Calculated properties

When ZrNb3CrN5 (Imm2) is calculated with DFT (r2SCAN), the magnetic moment is 0.2 μB/atom.
When C₁₆H₄F₆N₂S₂ (No. 2) is calculated with HSE06+D3 (remark: doubtful), the hole mass (harmonic mean over directions) is 6.646 m_e.
We ran DFT (PBEsol) on Mo₅Ta₂Ti (No. 139) (uniaxial strain ε = +1.6% along [110]) and found that its density of states within about 0.2 eV of the Fermi level is 0.749 states/eV per atom, its energy relative to the unstrained cell is 2.143 meV/atom and its uniaxial stress, positive in tension is 3.108 GPa.
We ran DFT (r2SCAN) on In₂NP (No. 156) (P3m1 ordering, 38% unlike pairs) and found that its formation energy is -0.1 eV/atom.
When Ru3Co4Ni (Pm) is calculated with DFT (PBEsol), the density of states within about 0.2 eV of the Fermi level is 1.365 states/eV per atom, the spin polarisation near the Fermi level is -19.60 % and the largest spin moment on one atom is 1.435 μB.
When AlGaZn₂La (No. 44) (+1% isotropic strain within the (001) plane) is calculated with DFT (r2SCAN), the density of states within about 0.2 eV of the Fermi level is 0.281 states/eV per atom, the energy relative to the unstrained cell is 1.238 meV/atom and the mean in-plane stress, positive in tension is 1.109 GPa.
When SnZn₄Mn (No. 160) is calculated with DFT (r2SCAN) (remark: doubtful), the computed band gap is 0.0 eV.
When Ba2TlNbO6 (R-3) is calculated with MACE-MPA-0 (machine-learned potential), the energy relative to the I4/m structure is -0.17 meV/atom.
We ran vdW-DF2 on ZrNb2Si2C5 (P3m1) and found that its formation energy is -0.1 eV/atom.
We ran evGW0@r2SCAN on NaAgO2 (Cmcm) and found that its computed smallest direct gap is 2.989 eV.
We ran r2SCAN-L on W2MoSiC4 (P3m1) and found that its density of states within about 0.4 eV of the Fermi level is 0.521 states/eV per atom.
We ran r2SCAN+D3(BJ) on Ba₃SiI₂ (No. 71) and found that its density of states within about 0.2 eV of the Fermi level is 0.146 states/eV per atom.
When ordered Ge₁.₅Si₁.₅C₂ (No. 160) (1 GPa) is calculated with r2SCAN+rVV10, the change in volume is -1.475 %.
We ran hybrid DFT (HSE06) on VLi₃O₄ (No. 13) (uniaxial strain ε = -2% along [010]) and found that its computed band gap is 3.7 eV. Experiment gives unstrained VLi3O4 (Pmn21) an optical gap of 3.87 eV (single crystal, UV-visible transmission edge).
When In₆BSb₇ (No. 146) is calculated with DFT (r2SCAN), the computed band gap is 0.2 eV.
When InFe₂Hf₂ (No. 127) is calculated with DFT (r2SCAN), the magnetic moment is 0.7 μB/atom.
We ran hybrid DFT (HSE06) on CoW₂Ta₂ (No. 139) (at the lattice parameters of Ta₂W₂Ru) and found that its density of states within about 0.2 eV of the Fermi level is 0.350 states/eV per atom, its spin polarisation near the Fermi level is 44.97 % and its largest spin moment on one atom is 1.946 μB.
When Zr₃C₂N (No. 71) is calculated with OFR2, the formation energy is -1.4 eV/atom.
When InRu₂Nb (No. 225) is calculated with PET-OMat-S (machine-learned potential), the formation energy is -0.2 eV/atom.
We ran DFT (PBEsol) on tetragonal WNiSr₂O₆ (+2% strain along [001], no Poisson relaxation) (remark: doubtful) and found that its electron effective mass is 0.81 m_e.
When hexagonal close-packed Ar is calculated with HSE06+D3, the volume is 42 Å³/atom.
We ran HSE12 on Ti3Zr3VBi2 (P-62m) and found that its volume is 21 Å³/atom.
We ran hybrid DFT (HSE06) on Sc₂Ca₃O₆ (No. 139) and found that its formation energy is -3.2 eV/atom.
We ran PET-OMat-S (machine-learned potential) on Co₂Mo₃Nb₄ (No. 164) and found that its elastic constant C44 is 64.81 GPa, its Poisson's ratio (Hill average) is 0.346, its longitudinal speed of sound in a polycrystal is 5.542 km/s, its transverse speed of sound in a polycrystal is 2.689 km/s and its elastic Debye temperature is 358.3 K.
When Zr6MnAu (Fmmm) is calculated with v2-sregTM, the density of states within about 0.4 eV of the Fermi level is 1.070 states/eV per atom.
We ran optB88-vdW on Au5NiAs (P4/mmm) and found that its density of states within about 0.4 eV of the Fermi level is 0.692 states/eV per atom.
We ran v2-sregTM on Cu2CoAl3 (P4/mmm) and found that its magnetic moment is 0.1 μB/atom.
When Zr₂HfSe₆ (No. 163) is calculated with GLLB-SC, the electron effective mass is 0.53 m_e.
We ran DFT (PBEsol) on Al₂Pt₂La (No. 129) and found that its formation energy is -1.1 eV/atom.
We ran B3LYP on InMnAgTe₃ (No. 8) (↑↑↓ spin order) and found that its largest spin moment on one atom is 4.311 μB and its energy relative to the parallel start is -47.15 meV per Mn atom.
When ordered Rb₀.₅Cs₂.₅As (No. 156) is calculated with DFT (r2SCAN), the lowest optical phonon at the zone centre (negative if imaginary) is 17.42 cm⁻¹.
When Pb3Ti2O5F4 (I4/mmm) (at 4 GPa) is calculated with DFT (r2SCAN), the volume is 12 Å³/atom.